{"formula": "HgCd₃GeTe₆", "sg": "C2", "xc": "DFT-r2SCAN", "aa component of the lattice thermal conductivity tensor at 300 K (BTE with r2SCAN force constants) [W/(m K)]": 1.20, "κL along b at 300 K (r2SCAN, phonon BTE) [W/(m K)]": 0.82, "lattice thermal conductivity κL in the c direction at 300 K from the phonon BTE with the r2SCAN functional [W/(m K)]": 1.21, "phonon mean free path at 50% cumulative lattice thermal conductivity at 300 K (BTE, r2SCAN) [nm]": 87.2, "isotope-pure κph at T = 300 K, averaged over directions (BTE, r2SCAN) [W/(m K)]": 1.08, "Γ_4ph/Γ_total of heat-carrying phonons at 300 K (r2SCAN, BTE) [%]": 19.5}
{"formula": "magnesium oxide", "measured": "volume = 9.34 Å³/atom (300 K, diffraction)", "xc": "r2SCAN+rVV10", "atomic volume [Å³/atom]": 9.2}
{"formula": "Ga₂Al₃O₈", "sg": "C2/m", "xc": "DFT-r2SCAN", "maximum on-site magnetic moment [Bohr magnetons]": 0.17, "μ_0M_s [T]": 0.09, "magnitude of the spin polarization at the Fermi level [%]": 100, "energetic preference for ferromagnetism over the lowest-lying alternative ordering [meV per magnetic atom]": 6}
{"formula": "Be₃GePN₅", "sg": "P1", "xc": "DFT-r2SCAN", "E_form [eV per atom]": -0.98}
{"formula": "Zr₈Tc", "sg": "C2/m", "case": "spin-orbit: if heavy", "xc": "linear response in r2SCAN", "EPC constant λ": 0.68}
{"formula": "Ba₃MgTe₂S₃", "sg": "P6₃/m", "case": "temperature: 600, bands: hse06, doping: 19", "xc": "r2SCAN's bands fitted to HSE06's (with spin-orbit coupling)", "Eg used (HSE06+SOC, < 0 for band overlap) [eV]": 0.70}
{"formula": "GdZr₂Ni₂RuSb₃", "sg": "P3m1", "xc": "DFT-r2SCAN", "density ρ [g/cc]": 8.30, "decomposition energy ΔEd (compound minus competing phases) [meV atom⁻¹]": 13, "E_coh [eV per atom]": 5.16}
{"formula": "ZnAl₃SiN₅", "sg": "P222₁", "xc": "DFT-r2SCAN", "high-frequency dielectric constant": 4.50, "frequency of the lowest-lying optic mode at the zone centre [cm^-1]": 101, "maximum zone-center phonon frequency with LO-TO splitting [cm^-1]": 1009, "mean polar phonon frequency [cm^-1]": 600}
{"formula": "AgTe₄", "sg": "C2", "case": "temperature: 600, bands: hse06, carriers: electrons, doping: 19", "xc": "strained cells' levels (r2SCAN, without spin-orbit coupling)", "conduction-band deformation potential [eV]": 2.3}
{"formula": "BeSi₅C₄N₂(001) surface", "sg": "P-4m2", "xc": "DFT-r2SCAN", "ionization potential (IP) [eV]": 4.57}
{"formula": "SrGa2H6", "sg": "Pa-3", "xc": "DFT-HSE06", "calculated energy band gap [eV]": 4.19}
{"formula": "Cu₃ScGa₂O₆", "sg": "P6₃/mcm", "xc": "r2SCAN+U", "atomic volume [Å³/atom]": 11.5}
{"formula": "Li₂₄B₃As₃(PO₄)₈", "sg": "P321", "xc": "r2SCAN with independent particles and HSE06's gap", "difference in optical absorption threshold between polarizations [eV]": 1.99, "electronic contribution to the relative permittivity at the independent-particle level": 3.85, "photovoltaic efficiency limit for an absorber thickness of 500 nm [%]": 33.3, "absorption coefficient at 589 nm [per μm]": 7.49}
{"formula": "CaPtIr2O6", "sg": "Cmmm", "xc": "DFT-r2SCAN", "density ρ [g/cc]": 10.09, "decomposition energy ΔEd (compound minus competing phases) [meV atom⁻¹]": 17, "E_coh [eV per atom]": 5.24, "N(EF) [per eV per atom]": 0.41}
{"formula": "NaScTi₂O₆", "sg": "R-3", "xc": "DFT-r2SCAN", "modulus of rigidity (G) [GPa]": 42, "Young's modulus [GPa]": 106}
{"formula": "Li₂RhIr", "sg": "P-6m2", "xc": "r2SCAN+rVV10", "B0 [GPa]": 141}
{"formula": "MgBe₇Te₈", "sg": "F-43m", "xc": "r2SCAN+rVV10", "atomic volume [Å³/atom]": 23.8}
{"formula": "LiY₂Mg₂AlB₁₂(210) surface", "sg": "Pmm2", "xc": "DFT-r2SCAN", "surface energy σ [J/m²]": 1.94}
{"formula": "ScTi₅N₆", "sg": "C2/m", "xc": "DFT-r2SCAN", "electron-phonon resistivity at 300 K [μΩ cm]": 24.1}
{"formula": "Zn₄Sn₃O₁₀", "sg": "C2/m", "xc": "DFT-r2SCAN", "r2SCAN-calculated ε_inf": 4.18}
{"formula": "ScAlCTe", "sg": "P4₁", "xc": "DFT-r2SCAN", "net magnetic moment μ [Bohr magnetons per atom]": 0.00}
{"formula": "ZnBe₂Te₃", "sg": "Cmc2₁", "xc": "DFT-r2SCAN", "B0 [GPa]": 56}
{"formula": "Hf₂Au₃(105) surface", "sg": "I4/mmm", "xc": "r2SCAN+rVV10", "surface energy σ [J/m²]": 1.96}
{"formula": "YCo₄Ga", "sg": "Cmmm", "xc": "revTPSS", "calculated energy band gap [eV]": 0.00}
{"formula": "Ba₂TiTaO₆", "sg": "Fm-3m", "xc": "DFT-r2SCAN", "density ρ [g/cc]": 7.48, "decomposition energy ΔEd (compound minus competing phases) [meV atom⁻¹]": -7, "E_coh [eV per atom]": 6.70, "N(EF) [per eV per atom]": 0.25}
{"formula": "InSi₂P", "sg": "Pmn2₁", "xc": "DD-r2SCANH with spin-orbit coupling", "offset of the lowest direct gap above the band gap computed with DD-r²SCANH [eV]": 0.00}
{"formula": "wurtzite-derived Mg₂SbN₃", "xc": "DFT-r2SCAN", "calculated Kane energy EP of the lowest direct interband transition [eV]": 3.02, "calculated absorption onset offset E_onset − Eg [eV]": 0.09}
{"formula": "Ru₂VO₆", "sg": "P4₂/mnm", "case": "u: 5.3, j: 0.67, double counting: following, bands: r2scan, kelvin: 600", "xc": "r2SCAN+DMFT at 600 K with U = 5.3 eV and J = 0.67 eV", "remark": "with mostly assumed scattering", "electronic thermal conductivity κe in the paramagnetic state at 600 K from DMFT [W/(m K)]": 8.0}
{"formula": "CuZr₂N₃", "sg": "R-3m", "xc": "DFT-r2SCAN", "E_form [eV per atom]": -1.37}
{"formula": "ordered Ge₀.₅Si₀.₅C", "sg": "P-4m2", "xc": "DFT-r2SCAN", "B0 [GPa]": 209}
{"formula": "LiAgTe6", "sg": "P1", "xc": "r2SCAN+rVV10", "atomic volume [Å³/atom]": 29.5}
{"formula": "TiRu₂O₆", "sg": "P4₂/mnm", "xc": "DFT-r2SCAN", "maximum on-site magnetic moment [Bohr magnetons]": 0.97, "μ_0M_s [T]": 0.00, "energetic preference for ferromagnetism over the lowest-lying alternative ordering [meV per magnetic atom]": -161}